DFT results

compound, symmetry, system, lab value, functional, remark, computed bandgap energy [eV]
A15 V3Ge, -, -1.2% [110] uniaxial strain, "unstrained V3Ge (A15, Pm-3n): band gap = 0 eV (a metal, no gap)", HSE06 hybrid DFT, -, 0.0
GePb2Te3, No. 12, at the lattice parameters of GeSn2Te3, -, HSE06 hybrid DFT, -, 0.9
AuGaS2, No. 166, -, -, r²SCANh, -, 1.5
AsOF, No. 33, -, -, r²SCAN+D3(BJ), -, 4.6
B2NP, R3m, "+4.5% biaxial strain in the (10-10) plane, other dimensions held", -, PBE0, -, 1.6
LaIn2BiTe4, No. 10, "biaxial ε_∥ = +2.4%, (001) plane", -, HSE06 hybrid DFT, -, 0.0
VFeCoGa, No. 216, "+1.6% (001) biaxial strain, out-of-plane dimension fixed", -, SCAN, doubtful, 0.0
CaB2SiO6, No. 148, -, -, HSE06 hybrid DFT, -, 7.9
CuAgZn2, No. 225, at the lattice parameters of PdAgZn2, -, HSE06 hybrid DFT, -, 0.0
Sr4GeTeI2, No. 10, -, -, r²SCAN+rVV10, -, 0.4
wurtzite CdTe, -, -, "CdTe (P63mc): band gap = 1.47 eV (film, UV-Vis absorption)", HSE06 hybrid DFT, -, 1.6
YMoN3, No. 40, -, -, HSEsol, -, 1.9